Calculated properties

## Zn₂MgO₃ [R3], P = 15 GPa
HSE06@PBE results
computed E_g^dir: 3.635 eV
measured: Zn2MgO3 (alloy, P63mc): band gap 3.99 eV (film, optical transmission)

## ZrCoBi [F-43m]
HSE03 results
computed E_g^dir: 2.200 eV

## B-Ta₂O₅
SCAN results
computed E_g^dir: 3.727 eV
measured: Ta2O5 (Amm2): band gap 4.0 eV (powder, diffuse reflectance)

## GaInSc₂O₆ [Cm]
hybrid DFT (HSE06) results
computed E_g^dir: 4.513 eV

## SbI₃ [P6₃]
hybrid DFT (HSE06) results
computed E_g^dir: 1.749 eV
measured: SbI3 (R-3): band gap 2.3 eV

## Sc2YAl3N6 [C2/m]
LAK results
computed E_g^dir: 1.539 eV

## ordered Zr₀.₅Ti₀.₅S₂ [P-3m1], shear strain of +5.4% between the [0001] and [1-100] directions
hybrid DFT (HSE06) results
remark: doubtful: the step to a band edge, which was taken from another method's bands, may not hold here
computed E_g^dir: 1.023 eV

## ordered WSe₀.₅Te₁.₅ [P3m1]
DFT (LDA) results
computed E_g^dir: 0.836 eV

## ordered Hg₀.₅Zn₀.₅S [P3m1], biaxial ε_∥ = +0.8%, (0001) plane
GLLB-SC results
computed E_g^dir: 1.121 eV

## CdZn3O4 [R3m]
revTPSS results
remark: doubtful: the gap is so narrow that the bands may be crossed or inverted
computed E_g^dir: 0.069 eV
measured: CdZn3O4 (alloy, P63mc): band gap 2.46 eV (film, near-band-edge luminescence)

## SnCdO₃ [C2/m], ε_[010] = +1.2%, uniaxial
DFT (r2SCAN) results
computed E_g^dir: 1.295 eV
measured: unstrained SnCdO3 (Pnma): optical gap 3.0 eV (at an unstated temperature)

## 6H-SiC [P63mc]
WC results
computed E_g^dir: 3.056 eV
measured: SiC (3C, F-43m): smallest direct gap 6.0 eV (298 K)